Ni2Si3 (No. 116) by DFT-PBEsol => volume 12.5 Å³ per atom
FeGaBa4Se2 (No. 6) by DFT-r2SCAN => volume 37.3 Å³ per atom
SbSe2 (C2/m) by rev-vdW-DF2 => volume 28.1 Å³ per atom
Ga7N3Sb4 (R3) by PET-OMAD-S (machine-learned potential) => volume 19.3 Å³ per atom
Ti3Au4Al (I4/mmm) by DFT-PBEsol => volume 16.5 Å³ per atom
alpha-Ta by SCAN => volume 17.6 Å³ per atom [observed: volume 18.06 Å³/atom (diffraction)]
AlCo6Ta (No. 123) by SevenNet-0 (machine-learned potential) => volume 11.7 Å³ per atom
LaIrRhSb2 (P4/nmm) by DFT-PBEsol => volume 21.4 Å³ per atom
V2TiMoO8 (Immm) by DFT-r2SCAN => volume 10.4 Å³ per atom
Zn2Rh2MgLi (No. 1) by PET-MAD-S 1.6 (machine-learned potential) => volume 13.8 Å³ per atom
Nb3V5 (Cmmm) by r2SCAN+D3(BJ)-ATM => volume 14.9 Å³ per atom
CsHIF7 (No. 2) by DFT-HSE06 => volume 18.1 Å³ per atom [observed: volume 16.32 Å³/atom (120 K, diffraction)]